Task: estimate the r²SCAN result for an Ag_Pt center (site 1 of 2) in FePt3 [P4/mmm] (1 out of 24).
Answer: substitution energy 0.8 eV

Task: estimate the LDA result for a V_In^0 center (site 2 of 2) in In2AlSb3 [Pmmn] (periodic cell with 24 atoms).
Answer: density of states within about 0.4 eV of the Fermi level 0.439 states/eV per atom

Task: estimate the HSE06 result for Nb6TeS [Pm-3].
Answer: volume 17 Å³ per atom

Task: estimate the MACE-MPA-0 (machine-learned potential) result for TaTiRu4Rh2Al4 [I4mm].
Answer: volume 14 Å³ per atom

Task: estimate the HSE06 result for TlSeO2F [P21/m].
Answer: energy of formation -1.1 eV per atom

Q: What does r2SCAN+rVV10 give for a Ge_As center (7-fold site) in CaAs2 [Pnma] (1 out of 16) (remark: doubtful: it includes the strain energy of another functional's geometry)?
A: The substitution energy is 0.7 eV.

Q: What does LDA give for a Cs2TlSb(010) slab [P21/m] (7.1 Å thick film)?
A: The electron affinity is 2.2 eV.

Q: What does WC give for a SrCaAuAg(110) slab [F-43m] (7.9 Å thick film) (remark: doubtful: it includes the strain energy of another functional's geometry)?
A: The surface energy is 0.6 J/m².

Q: What does MACE-MPA-0 (machine-learned potential) give for ordered Mg0.5Cd0.25Zn0.25Te [R3m] (remark: without LO-TO splitting)?
A: The top optical phonon is 254 cm⁻¹.

Task: estimate the r2SCAN+rVV10 result for Mn2GeI6 [P-31m] (remark: not the ground state).
Answer: hole mass (harmonic mean over directions) 1.305 m_e and largest spin moment on one atom 4.631 μB

Q: What does LDA (VWN) give for Cd substituting for Ni in O1-NiO2 [P-3m1] (16.7% Cd)?
A: The net spin moment of the cell is 2 μB and the largest spin moment on one atom is 0.226 μB.

Task: estimate the HISS result for a GdPdTl(10-10) slab [P-62m] (20.0 Å thick film).
Answer: work function 3.4 eV

Task: estimate the PET-OMAD-S (machine-learned potential) result for Sb substituting for Sn (site 2 of 4) in Si6CSn4Ge [P1] (1 in 12).
Answer: substitution energy 0.3 eV

Task: estimate the rVV10 result for a two-dimensional crystal of NbSe2Br2 [C2/m] (1 monolayer).
Answer: energy of formation -0.8 eV per atom

Task: estimate the LDA result for CaAg8Zn4 [C2/m].
Answer: density of states within about 0.4 eV of the Fermi level 0.341 states/eV per atom

Q: What does r2SCAN+rVV10+SOC give for an ordered GaAs0.6Sb0.4(100) slab [I-4m2] (8.3 Å thick film) (remark: doubtful: it includes the strain energy of another functional's geometry)?
A: The surface energy is 0.7 J/m².

Task: estimate the PBEsol result for a LaIr2Ga2(100) slab [P4/nmm] (6.4 Å thick film).
Answer: density of states within about 0.2 eV of the Fermi level 0.554 states/eV per atom

Q: What does MACE-MPA-0+D3(BJ) (machine-learned potential) give for ordered Ga0.2Al0.8As0.4Sb0.6 [R3m]?
A: The energy of formation is -0.2 eV per atom.

Task: estimate the HSE06+D3(BJ) result for TiSe2O6 [R3].
Answer: calculated widest gap near the Fermi level 3.823 eV and calculated gap between filled and empty levels 3.823 eV

Q: What does PBEsol give for a neutral Sr vacancy (site 1 of 2) in Sr3NbFe2O9 [P-3m1] (45-atom cell)?
A: The density of states within about 0.4 eV of the Fermi level is 0.252 states/eV per atom, the spin polarisation near the Fermi level is -20.91 %, the net spin moment of the cell is 20.39 μB and the largest spin moment on one atom is 2.708 μB.

Q: What does r2SCAN+SOC give for HfIrCuAl [F-43m]?
A: The density of states within about 0.4 eV of the Fermi level is 0.533 states/eV per atom.

Measurements on undoped BaAlBO3F2 (P-62c) find an optical gap of 7.52 eV (UV absorption edge).
Q: What does SOGGA11 give for a V_F^0 center in BaAlBO3F2 [P63/m] (periodic cell with 48 atoms)?
A: The calculated widest gap near the Fermi level is 4.255 eV and the calculated gap between filled and empty levels is 1.378 eV.

Task: estimate the PET-MAD-S 1.6 (machine-learned potential) result for Sc6Si2C [Fm-3m].
Answer: shear modulus (Hill average) 50.86 GPa, Young's modulus (Hill average) 129.1 GPa, elastic constant C11 144.8 GPa, elastic constant C12 67.58 GPa, elastic constant C44 61.15 GPa and Poisson's ratio (Hill average) 0.269

Task: estimate the r²SCAN result for TiNi2Al [P63/mmc].
Answer: density of states within about 0.4 eV of the Fermi level 0.635 states/eV per atom

Experimentally, Ca2GeO4 (Pnma) has a volume of 14.46 Å³/atom (295 K, diffraction).
Q: What does PBEsol give for K2NiF4-type Ca2GeO4 (remark: doubtful: it relaxed to a cell whose proportions differ from the given one's by over 8%)?
A: The volume is 12 Å³ per atom.

Q: What does r²SCAN give for a N_i^0 center in Nb4AlB [P4/mcc] (periodic cell with 24 atoms)?
A: The largest shift of a host atom is 0.274 Å.

Q: What does HSE06 give for a He_i^0 center in Zn3Ga3Al [R-3] (28-atom simulation cell, with respect to the elemental phases) (remark: doubtful: it includes the strain energy of another functional's geometry)?
A: The defect formation energy is 2.3 eV.

Task: estimate the SOGGA result for TmCo2Ge2 [I4/mmm].
Answer: volume 15 Å³ per atom

Task: estimate the DSH result for a V_O^0 center (site 3 of 8) in SrUSe2O8 [P-1] (periodic cell with 24 atoms).
Answer: calculated gap between filled and empty levels 3.986 eV

Task: estimate the HISS result for an ordered Mg0.4Zn0.6S(100) slab [Imm2] (3.9 Å thick film).
Answer: calculated band gap 4.7 eV

Q: What does PET-OMAD-S (machine-learned potential) give for Li2AlPt3Pd6 [C2/m]?
A: The bulk modulus is 176 GPa.

Q: What does r²SCAN give for a W5Mo(110) slab [P4/mmm] (6.7 Å thick film)?
A: The work function is 4.9 eV.